DFT results

compound  symmetry  case  observed  method  remark  result
NiCoSi4  R-3m  (11-20) facet, 7.5 Å slab  -  LDA  doubtful: it includes the strain energy of another functional's geometry  specific surface energy 1.92 J m-2
LaNdTe6  Amm2  two-dimensional structure, 2-layer-thick film  -  PBE+D3(BJ)  -  highest spin moment of any atom 3.162 Bohr magnetons
Al2GaInSb4  Pm  -  -  LDA  doubtful: the gap is so narrow that the bands may be inverted  average electron effective mass 0.05 m_0
Al3Ga2N5  R-3m  -  Al3Ga2N5 (alloy, P63mc): band gap 5.0 eV (film, 10 K, band-edge photoluminescence peak)  PBEsol  -  calculated max. energy gap near EF 2.155 eV; calculated HOMO-LUMO energy gap ΔEHL 2.155 eV